| formula | symmetry | case | functional | remark | result | lab value |
|---|---|---|---|---|---|---|
| LiFeSi2O6 | C2/c | (001) surface, 9.9 Å film | HSE06 | not the ground state | surface energy 1.3 J/m² | - |
| Co2Se3 | - | (0001) film, about 10 Å thick | PBEsol | doubtful: the cells may differ in a second way, such as a distortion that only some of them made, so their differences needn't come from the stated change | work function 4.8 eV | - |
| tetragonal Se₄Ti₅(101) surface | I4/m | 12.9 Å thin film | MS-PBEl | - | work function 3.3 eV | - |
| monoclinic Au₇Ga₂In₂ | C2/m | - | BEEF-vdW | doubtful: it relaxed to a cell whose proportions differ from the given one's by over 8% | volume 22 Å³ per atom | - |
| Ta4WMo | P4/mmm | - | PET-MAD-S 1.6 (machine-learned potential) | - | volume 17 Å³ per atom | - |
| In4GaAs4Sb | Cm | - | MACE-MPA-0+D3(BJ) (machine-learned potential) | without LO-TO splitting | highest zone-center phonon frequency 240 cm⁻¹ | - |
| orthorhombic AlBaInPo₄ | I222 | - | PBEsol | - | volume 37 Å³ per atom | - |
| monoclinic Br₄Cl₂ReTl₂ | C2/m | - | HSE06 | not the ground state | formation energy -0.9 eV per atom | - |
| triclinic ordered TaWSe₂.₅Te₁.₅ | P1 | neutral V_Se (site 4 of 5), 24 atoms per supercell | r²SCAN+rVV10 | - | density of states within about 0.4 eV of the Fermi level 0.333 states/eV per atom | - |
| cubic AuCaPtSr(110) surface | F4̄3m | 7.6 Å thin film | r²SCAN+rVV10 | - | work function 2.8 eV | - |
| trigonal BGa₃N₂P₂ | P3m1 | neutral V_Ga (site 2 of 3), 32-atom cell, chemical potentials of the pure elements | r²SCAN+D4 | - | formation energy 0.9 eV | - |
| Zn3V2O8 | Cmce | P substituting for Zn (site 1 of 2), 1 in 6 | HSE06 | - | calculated widest gap near the Fermi level 1.069 eV; calculated gap between filled and empty levels 0.000 eV; net spin moment of the cell 3 μB; largest spin moment on one atom 1.448 μB | undoped Zn3V2O8 (Cmce): band gap = 2.96 eV (powder, UV-vis absorption edge with integrating sphere) |
| Hf2ZrNi4Sb4 | I-42m | neutral Sb-on-Hf antisite, 33-atom cell, from the pure elements | BEEF-vdW | doubtful: it includes the strain energy of another functional's geometry | formation energy 3.0 eV | - |
| IrRh | Pmmn | (110) surface, 8.8 Å film | HSE06 | doubtful: it includes the strain energy of another functional's geometry | surface energy 2.6 J/m² | - |
| Mo₄W₅ | - | (100)-cut slab, ~9 Å thick | HSEsol+SOC | - | work function 4.0 eV | - |
| monoclinic O₆Pt₂Sn | C2/m | nanosheet, 2-layer slab | mTASK | - | electron affinity 4.5 eV | - |
| HgZn7S8 | Cm | neutral Zn vacancy (site 4 of 7), 32-atom cell, from the pure elements | r2SCAN | - | formation energy 4.5 eV | - |
| tetragonal InNi₅Te | P4/mmm | I_Te, sublattice concentration 1/4 | r²SCAN+SOC | - | density of states within about 0.4 eV of the Fermi level 0.670 states/eV per atom | - |
| Rh3Pt | I4/mmm | (100) surface, 3.8 Å film | r²SCAN+D3(BJ)-ATM | - | work function 5.4 eV | - |
| orthorhombic Pb₇SSe₄Te₂ | Fmm2 | In_Pb (site 3 of 7), sublattice concentration 1/14 | LDA | - | calculated gap between filled and empty levels 0.000 eV | - |
| cubic Ca₆HfO₈ | Fm3̄m | - | r2SCAN | - | bulk modulus 110 GPa | - |
| TaMnCo2 | Fm-3m | (110) surface, 6.2 Å film | r2SCAN | - | surface energy 2.8 J/m² | - |
| Zr6BI12 | R-3 | neutral Zr vacancy, 38-atom cell | r2SCAN | - | density of states within about 0.4 eV of the Fermi level 0.173 states/eV per atom | - |
| hexagonal Mg₁₄SnY | P6̄m2 | neutral V_Mg (next to 12 Mg), 32 atoms per supercell | rMS-RPBEl | - | density of states within about 0.4 eV of the Fermi level 0.529 states/eV per atom | - |